Computed values

Within GGA-PBEsol, YCrFeCoC (Pmmm) is found to have an average volume per atom of 12.0 Å^3/atom. Within r²SCAN, the Ti-Ta-Nb-Ru compound TiTaNbRu₃ (P4mm) is found to have an average volume per atom of 15.4 Å^3/atom. Within r²SCAN, the Mg-Zr-Co-Ru compound Mg₂Zr₆Co₅Ru₃ (Pm) is found to have an average volume per atom of 16.1 Å^3/atom. Within SevenNet-l3i5 (machine-learned potential), Mn₂Pt₃Ni₃La₄Si₈ (C2) is found to have an average volume per atom of 17.2 Å^3/atom. Within GGA-PBEsol, the Cu-Al compound Cu₅Al (P-62m) is found to have an average volume per atom of 11.7 Å^3/atom. Within r²SCAN, Hf4NbC2N3 (I4mm) is found to have an average volume per atom of 11.7 Å^3/atom. Y3AgZn2 (P4/mmm) was studied in r²SCAN+D3(BJ), where its average volume per atom equals 22.5 Å^3/atom. Within MACE-MPA-0 (machine-learned potential), TiZrHfSiO₈ (I-4) is found to have an average volume per atom of 10.6 Å^3/atom. Within HSE, barium magnesium germanide (Ba₃MgGe₂) (Ibam) is found to have an average volume per atom of 35.5 Å^3/atom. thallium gallium diselenide (I4/mcm) was studied in PBEsol+D3, where its average volume per atom equals 25.1 Å^3/atom. As measured, it has a volume of 26.01 Å³/atom (diffraction). Within HSE, Mg₂GeSiAs₄ (I-4) is found to have an average volume per atom of 24.0 Å^3/atom. Within MACE-MPA-0 (machine-learned potential), Ti4Co2Al5 (P2/m) is found to have an average volume per atom of 15.1 Å^3/atom. titanium iron ruthenium silicide (Ti₃Fe₅RuSi₃) (Imm2) was studied in BEEF-vdW, where its average volume per atom equals 11.9 Å^3/atom. Within GGA-PBEsol, L12 Ni₃Pt (Pm-3m) is found to have an average volume per atom of 11.7 Å^3/atom. Within r²SCAN, RhPd2In6 (P-3m1) is found to have an average volume per atom of 21.5 Å^3/atom. Within HSE, Ta2Mo (P4/mmm) is found to have an average volume per atom of 17.1 Å^3/atom.